compound & space group & system & measured & method & remark & result \\
\hline
Gd(OH)3·H2O & Pmn21 & - & - & r2SCAN+rVV10 & - & E$_{f}$ -1.79 eV per atom \\
hexagonal HfIrSn & P-62m & - & - & r2SCAN & - & rigidity modulus 71.4 GPa; E-modulus 189 GPa \\
rhombohedral AlN$_{2}$V & R-3m & - & - & r2SCAN & - & largest atomic magnetic moment 1.30 Bohr magnetons; saturation magnetization 0.00 T; unsigned degree of spin polarisation at E$_{F}$ 0.0 %; energy gain of the FM state over the most stable alternative spin configuration -188 meV per magnetic atom \\
tetragonal B$_{2}$BeMn$_{2}$ & P4/mbm & - & - & a learned potential, harmonic, on a structure that the potential relaxed and DFT didn't & - & minimum optical mode frequency at Γ from a machine-learning force field (MLFF, imaginary modes negative) 218 1/cm; highest zone-centre mode wavenumber from an ML force field neglecting LO/TO splitting 902 1/cm; lowest cell-doubling zone-boundary phonon frequency (MLIP, imaginary modes shown as negative) 180 1/cm; most negative phonon frequency (MLIP, 0 if no imaginary modes) 0 1/cm; highest phonon frequency from a machine-learned interatomic potential 902 1/cm; average phonon frequency from a machine-learning interatomic potential 476 1/cm \\
tetragonal BLi$_{5}$O$_{4}$ & I4$_{1}$md & - & - & r2SCAN+rVV10 & - & mean atomic volume 8.4 Å^3/atom \\
hexagonal GaSn$_{3}$Zr$_{5}$ & P6$_{3}$/mcm & - & - & r2SCAN & - & negative of the reaction energy for H$_{2}$ uptake 0.69 eV per molecule; H$_{2}$ uptake by weight in the first reaction step 0.69 % \\
tetragonal LiMgPd$_{4}$Ti$_{4}$ & P4/mmm & - & - & r2SCAN & - & mean atomic volume 15.3 Å^3/atom \\
cubic GeO$_{6}$Sr$_{2}$Zr & Fm-3m & - & - & r2SCAN & - & calculated min. direct gap 4.84 eV \\
MnCl3 & R-3c & - & - & r2SCAN+U & - & mean atomic volume 22.3 Å^3/atom \\
Sc3As2 & R-3 & - & Sc3As2 (Pnma): volume 20.49 Å³/atom (diffraction) & r2SCAN & - & mean atomic volume 20.2 Å^3/atom \\
hexagonal B$_{2}$CCr$_{3}$W$_{3}$ & P-62m & - & - & PBE & - & rigidity modulus 197 GPa; E-modulus 493 GPa \\
GdPtSb & F-43m & - & - & r2SCAN & - & rigidity modulus 48.6 GPa; E-modulus 126 GPa \\
Cu2Cr5Se8 & R-3m & - & - & r2SCAN+rVV10 & - & net magnetic moment μ 1.07 μ_B/atom \\
tetragonal LiO$_{4}$TiV & P4$_{1}$22 & element: Li & - & r2SCAN & - & calculated bandgap of the Li-filled structure 0.86 eV \\
AsF3 & R3c & - & - & r2SCAN+D4 & - & density ρ 3.25 g/cm^3; E$_{hull}$ (compound itself excluded from the hull) 31 meV per atom \\
orthorhombic Br$_{2}$OV & Imm2 & - & - & a test of r2SCAN+U+rVV10's magnetic order (no splitting calculated) & - & average altermagnetic spin splitting (HSE06) 0.000 eV \\
tetragonal MgNi$_{2}$Sc$_{2}$ & P4/mbm & - & - & PBE & - & mean atomic volume 17.4 Å^3/atom \\
monoclinic B$_{2}$HfMnO$_{6}$ & C2 & - & - & r2SCAN+U & - & E$_{f}$ -2.90 eV per atom \\
rhombohedral BiCsF$_{4}$ & R-3m & - & - & r2SCAN & - & mean atomic volume 19.8 Å^3/atom \\
trigonal F$_{6}$Li$_{2}$Sn & P-31m & - & - & PBE & - & density ρ 4.01 g/cm^3; E$_{hull}$ (compound itself excluded from the hull) -111 meV per atom; cohesive energy 4.21 eV per atom \\
tetragonal RbSe$_{2}$Tl & I-42d & - & - & PBE & - & net magnetic moment μ 0.00 μ_B/atom \\
RbNa2CuSe2 & I4/mmm & - & - & HSE06 & - & calculated min. direct gap 3.19 eV \\
rhombohedral As$_{4}$O$_{9}$ & R-3m & - & - & r2SCANh & - & calculated min. direct gap 4.42 eV; density ρ 4.96 g/cm^3; E$_{hull}$ (compound itself excluded from the hull) 118 meV per atom \\
trigonal Ag$_{2}$F$_{6}$Re & P-31m & - & - & r2SCAN & the magnetic order is undecided & largest atomic magnetic moment 1.48 Bohr magnetons; saturation magnetization 0.00 T; energy gain of the FM state over the most stable alternative spin configuration 0.0 meV per magnetic atom \\
tetragonal GeMnNd & P4/nmm & - & - & r2SCAN & - & E$_{f}$ -0.69 eV per atom \\
double perovskite BiLuO$_{6}$Sr$_{2}$ & - & - & - & r2SCAN & - & net magnetic moment μ 0.00 μ_B/atom \\
orthorhombic CCo$_{2}$Gd$_{2}$Ge & Immm & - & - & r2SCAN & - & density ρ 8.36 g/cm^3; E$_{hull}$ (compound itself excluded from the hull) 63 meV per atom; cohesive energy 5.26 eV per atom; total DOS at the Fermi energy 0.54 per eV per atom \\
Ce2W9O28 & I4/mmm & - & - & r2SCAN & - & mean atomic volume 13.4 Å^3/atom \\
cubic Co$_{2}$SnV & Fm-3m & - & - & PBE & - & E$_{f}$ -0.07 eV per atom \\
cubic MnMoO$_{4}$ & F-43m & - & MnMoO4 (C2/m): density 4.05 g/cm³ & PBE & - & density ρ 2.19 g/cm^3; E$_{hull}$ (compound itself excluded from the hull) -29 meV per atom; cohesive energy 5.66 eV per atom \\
tetragonal B$_{3}$Li$_{7}$O$_{12}$Si$_{2}$ & P-4 & - & - & r2SCAN & - & net magnetic moment μ 0.00 μ_B/atom \\
tetragonal Cl$_{4}$CrF$_{2}$Rb$_{2}$ & I4/mmm & - & - & r2SCAN+rVV10 & - & E$_{f}$ -2.19 eV per atom \\